Sc2AlSi2 (Immm); r2SCAN; ΔH<sub>f</sub>: -0.73 eV atom⁻¹
Y2Ni4RhGe3 (P-4m2); r2SCAN; ΔH<sub>f</sub>: -0.63 eV atom⁻¹
Pd4Pt4Ga (I4/mmm); r2SCAN; ΔH<sub>f</sub>: -0.24 eV atom⁻¹
Cu1 In1 Y1 (Pmma); r2SCAN; ΔH<sub>f</sub>: -0.47 eV atom⁻¹
NaPtUSe3 (Cmcm); r2SCAN; ΔH<sub>f</sub>: -1.17 eV atom⁻¹
Ga1 Li1 Se4 Sn1 (I-4); r2SCAN+rVV10; ΔH<sub>f</sub>: -0.76 eV atom⁻¹
O6 Rh1 Sr2 Ti1 (Fm-3m); r2SCAN; ΔH<sub>f</sub>: -2.66 eV atom⁻¹
Cs2 Cu1 I6 Pu1 (C2/m); r2SCAN+rVV10; ΔH<sub>f</sub>: -1.33 eV atom⁻¹
HfNbMoZn (P4mm); r2SCAN; ΔH<sub>f</sub>: -0.16 eV atom⁻¹
Ba2 Ca1 Pd1 Sr1 (P4/mmm); r2SCAN; ΔH<sub>f</sub>: -0.27 eV atom⁻¹
O6 Rh1 Y2 Zn1 (P2<sub>1</sub>/c); r2SCAN; ΔH<sub>f</sub>: -2.53 eV atom⁻¹
Ga1 Ir1 V1 (Cmcm); r2SCAN; ΔH<sub>f</sub>: -0.51 eV atom⁻¹
Cu2 Sc6 Zn1 (Immm); r2SCAN; ΔH<sub>f</sub>: -0.20 eV atom⁻¹
ZnAl (R-3m); r2SCAN; ΔH<sub>f</sub>: 0.02 eV atom⁻¹
YTc2 (P63/mmc); r2SCAN; ΔH<sub>f</sub>: -0.17 eV atom⁻¹
Ni2 Pt1 Sn1 (Fm-3m); r2SCAN; ΔH<sub>f</sub>: -0.19 eV atom⁻¹
Dy1 Tl1 Zn1 (P6<sub>3</sub>/mmc); r2SCAN; ΔH<sub>f</sub>: -0.40 eV atom⁻¹
As1 Ba1 Ge1 Ir2 (I4mm); r2SCAN; ΔH<sub>f</sub>: -0.74 eV atom⁻¹
I2 O3 Rb8 (C2/m); r2SCAN+rVV10; ΔH<sub>f</sub>: -1.28 eV atom⁻¹
LiPdRhO4 (Imma); r2SCAN; ΔH<sub>f</sub>: -1.10 eV atom⁻¹
Co1 Ta1 (Pnma); r2SCAN; ΔH<sub>f</sub>: -0.14 eV atom⁻¹
C<sub>9</sub>H<sub>8</sub>N<sub>2</sub>S<sub>5</sub> (P-1); r2SCAN+rVV10; ΔH<sub>f</sub>: 0.09 eV atom⁻¹
CsTlSnS3 (P-1); r2SCAN+rVV10; ΔH<sub>f</sub>: -0.83 eV atom⁻¹
K2SnBr6 (P21/c); r2SCAN+rVV10; ΔH<sub>f</sub>: -1.36 eV atom⁻¹; vs experiment: formation enthalpy = -1.398 eV per atom (at 298 K, by solution calorimetry)